First-principles data

SrMnCoAs2 in F222, No. 22 | DFT-PBEsol | longitudinal speed of sound in a polycrystal 4.350 km/s | transverse speed of sound in a polycrystal 2.353 km/s | elastic Debye temperature 299.4 K
Ag3TaTe4 in P-43m, No. 215 | PET-OMat-S (machine-learned potential) | longitudinal speed of sound in a polycrystal 2.082 km/s | transverse speed of sound in a polycrystal 1.057 km/s | elastic Debye temperature 108.6 K
Ru4ZrGe3 in Im-3m | DFT-PBEsol | longitudinal speed of sound in a polycrystal 5.612 km/s | transverse speed of sound in a polycrystal 2.679 km/s | elastic Debye temperature 370.2 K
SrCa5S2Se4 in C2/m | DFT-PBEsol | longitudinal speed of sound in a polycrystal 5.221 km/s | transverse speed of sound in a polycrystal 3.098 km/s | elastic Debye temperature 349.4 K
VSeTe in C2/m, No. 12 | DFT-PBEsol | longitudinal speed of sound in a polycrystal 2.892 km/s | transverse speed of sound in a polycrystal 1.693 km/s | elastic Debye temperature 198.8 K
Ta2NbIrNi2 in I4mm, No. 107 | DFT-PBEsol | longitudinal speed of sound in a polycrystal 4.840 km/s | transverse speed of sound in a polycrystal 2.298 km/s | elastic Debye temperature 315.7 K
Co4HfNbSi4 in Cmmm, No. 65 | DFT-PBEsol (remark: doubtful: it relaxed to a cell whose proportions differ from the given one's by over 8%) | longitudinal speed of sound in a polycrystal 6.773 km/s | transverse speed of sound in a polycrystal 3.814 km/s | elastic Debye temperature 541.1 K
MgTaIrZn in F-43m, No. 216 | SevenNet-0 (machine-learned potential) | longitudinal speed of sound in a polycrystal 3.998 km/s | transverse speed of sound in a polycrystal 1.329 km/s | elastic Debye temperature 178.3 K
Bi2Pd in Fm-3m, No. 225 | PET-OMAD-S (machine-learned potential) | longitudinal speed of sound in a polycrystal 3.013 km/s | transverse speed of sound in a polycrystal 1.301 km/s | elastic Debye temperature 148.0 K; vs measured: Bi2Pd (tetragonal beta phase, I4/mmm): Debye temperature = 138 K (single crystal, calorimetric, relaxation calorimetry)
Mg3GeO in Pm-3m, No. 221 | DFT-HSE06 | longitudinal speed of sound in a polycrystal 6.989 km/s | transverse speed of sound in a polycrystal 4.335 km/s | elastic Debye temperature 579.1 K
Ba2GaTaO6 in Fm-3m, No. 225 | PET-OMAD-S (machine-learned potential) | longitudinal speed of sound in a polycrystal 5.859 km/s | transverse speed of sound in a polycrystal 3.252 km/s | elastic Debye temperature 458.6 K
LaYAg2Te4 in P21 | DFT-PBEsol | longitudinal speed of sound in a polycrystal 3.216 km/s | transverse speed of sound in a polycrystal 1.702 km/s | elastic Debye temperature 182.9 K
CsRbLi4Cl6 in C2/m | DFT-PBEsol | longitudinal speed of sound in a polycrystal 3.814 km/s | transverse speed of sound in a polycrystal 2.068 km/s | elastic Debye temperature 241.3 K
Zr6AgIn in Pm-3 | SevenNet-l3i5 (machine-learned potential) | longitudinal speed of sound in a polycrystal 4.144 km/s | transverse speed of sound in a polycrystal 1.790 km/s | elastic Debye temperature 214.1 K
Rb2InBiBrCl5 in P1, No. 1 | DFT-PBEsol | longitudinal speed of sound in a polycrystal 2.505 km/s | transverse speed of sound in a polycrystal 1.168 km/s | elastic Debye temperature 119.8 K
BaMgIn2 in Fm-3m, No. 225 | DFT-PBEsol | longitudinal speed of sound in a polycrystal 2.779 km/s | transverse speed of sound in a polycrystal 1.044 km/s | elastic Debye temperature 115.2 K
ordered Mg0.5Cd0.25Hg0.25S0.25Se0.75 in Amm2, No. 38 | DFT-PBEsol | longitudinal speed of sound in a polycrystal 3.791 km/s | transverse speed of sound in a polycrystal 1.751 km/s | elastic Debye temperature 197.4 K
LaNi3Ag2 in Cmmm | DFT-PBEsol | longitudinal speed of sound in a polycrystal 4.653 km/s | transverse speed of sound in a polycrystal 2.444 km/s | elastic Debye temperature 321.0 K
MgYRhCu in F-43m | PET-OMat-S (machine-learned potential) | longitudinal speed of sound in a polycrystal 4.286 km/s | transverse speed of sound in a polycrystal 1.855 km/s | elastic Debye temperature 236.9 K
ZrPtNi4 in F-43m | MACE-MPA-0 (machine-learned potential) | longitudinal speed of sound in a polycrystal 5.666 km/s | transverse speed of sound in a polycrystal 3.003 km/s | elastic Debye temperature 423.2 K
Hf2MoFe in Fm-3m, No. 225 | MACE-MPA-0 (machine-learned potential) | longitudinal speed of sound in a polycrystal 4.776 km/s | transverse speed of sound in a polycrystal 2.579 km/s | elastic Debye temperature 333.1 K
cubic InN | DFT-r2SCAN | longitudinal speed of sound in a polycrystal 5.588 km/s | transverse speed of sound in a polycrystal 2.849 km/s | elastic Debye temperature 379.8 K; vs measured: InN (P63mc): Debye temperature = 660 K (calorimetric, fit over narrow temperature range, heat capacity Debye fit)
NaSr2InI4Br2 in P1, No. 1 | DFT-PBEsol | longitudinal speed of sound in a polycrystal 2.379 km/s | transverse speed of sound in a polycrystal 1.057 km/s | elastic Debye temperature 103.2 K
HfCu3SeS3 in R3m, No. 160 | DFT-PBEsol | longitudinal speed of sound in a polycrystal 3.365 km/s | transverse speed of sound in a polycrystal 1.845 km/s | elastic Debye temperature 223.1 K
LaNi3Cu2 in Cmmm, No. 65 | DFT-PBEsol | longitudinal speed of sound in a polycrystal 5.020 km/s | transverse speed of sound in a polycrystal 2.636 km/s | elastic Debye temperature 363.1 K; vs measured: LaNi3Cu2 (Haucke compound, P6/mmm): Debye temperature = 349.3 K (polycrystal, calorimetric, low-temperature calorimetry)
Al2Ga2GeAs2Se in C2, No. 5 | DFT-PBEsol | longitudinal speed of sound in a polycrystal 5.024 km/s | transverse speed of sound in a polycrystal 2.846 km/s | elastic Debye temperature 330.4 K
TiPdCoGa in F-43m, No. 216 | DFT-HSE06 (remark: doubtful: the cell is unstable against strain in DFT) | longitudinal speed of sound in a polycrystal 5.587 km/s | transverse speed of sound in a polycrystal 2.977 km/s | elastic Debye temperature 410.7 K
InGa3AsN3 in Pm, No. 6 | PET-OMAD-S (machine-learned potential) | longitudinal speed of sound in a polycrystal 5.543 km/s | transverse speed of sound in a polycrystal 2.898 km/s | elastic Debye temperature 393.6 K
TaVSn2 in Imm2, No. 44 | DFT-PBEsol | longitudinal speed of sound in a polycrystal 4.889 km/s | transverse speed of sound in a polycrystal 2.769 km/s | elastic Debye temperature 332.0 K
YAgSSe in R-3m, No. 166 | DFT-PBEsol | longitudinal speed of sound in a polycrystal 4.103 km/s | transverse speed of sound in a polycrystal 1.832 km/s | elastic Debye temperature 218.4 K
ZrZnCoAl in F-43m, No. 216 | PET-OMat-S (machine-learned potential) | longitudinal speed of sound in a polycrystal 5.365 km/s | transverse speed of sound in a polycrystal 2.573 km/s | elastic Debye temperature 349.0 K
Cd5MgS4TeSe in Pm, No. 6 | DFT-PBEsol | longitudinal speed of sound in a polycrystal 3.965 km/s | transverse speed of sound in a polycrystal 1.832 km/s | elastic Debye temperature 206.6 K